Calculated properties

GGA-PBEsol run on In2Ga4P3As3 (P1) finished: bulk modulus B = 71 GPa
PET-MAD-S 1.6 (machine-learned potential) run on trigonal CuZnS2 (P3m1), neutral Cu antisite on the Zn site, referenced to the elemental phases, 36 atoms per supercell, biaxial ε_∥ = +2% in (0001) finished: energy of formation = 1.47 eV
GGA-PBEsol run on hexagonal NiFe (P-6m2), (11-20)-oriented surface, slab thickness = 8.6 Å finished: ⟨d_NN⟩ = 2.420 angstrom, slab thickness d between the centres of the outermost atoms = 7.361 angstrom, smallest interatomic separation = 2.404 angstrom
GGA-PBEsol run on titanium(IV) oxide(B), (001)-oriented surface, slab thickness = 6.3 Å finished: E_vac − E_VBM = 6.93 eV [experimental value: TiO2 (P42/mnm): ionisation energy = 7.57 eV (single crystal, (001) face, UPS work function plus XPS valence-band edge)]
DFT-LDA run on monoclinic ordered Si2.5Ge0.5N4 (Pm), neutral Ge antisite on the Si site (site 2 of 5), 42-atom cell, chemical potentials of the pure elements (remark: doubtful: it includes the strain energy of another functional's geometry) finished: energy of formation = 2.27 eV
r²SCAN run on Mo3Al3Si2Ge (C2) finished: average volume per atom = 14.4 Å^3/atom
r²SCAN run on hexagonal zirconium(III) nitride (P63/mmc), neutral Zr vacancy, supercell of 36 atoms finished: density of states within about 0.4 eV of the Fermi energy = 0.263 states/eV per atom
vdW-DF-cx run on orthorhombic Co3Cu2 (Immm), (001)-oriented surface, slab thickness = 12.6 Å (remark: doubtful: it includes the strain energy of another functional's geometry) finished: surface energy = 2.56 J/m²
GGA-PBE run on LiB2C4 (Amm2), neutral C vacancy (site 1 of 3), 28-atom cell finished: density of states within about 0.4 eV of the Fermi energy = 0.090 states/eV per atom
DFT-LDA run on ScInN2 (C2/m) finished: lowest zone-centre optic mode frequency (negative when imaginary) = 115.5 1/cm, mean electronic dielectric constant ε_∞ = 9.072
r²SCAN run on clausthalite (lead monoselenide) finished: average volume per atom = 29.5 Å^3/atom [experimental value: volume = 28.67 Å³/atom (298 K, diffraction)]
DFT-LDA run on monoclinic TiMoSi4 (P2/c), (001)-oriented surface, slab thickness = 5.9 Å (remark: doubtful: it includes the strain energy of another functional's geometry) finished: surface energy = 2.31 J/m²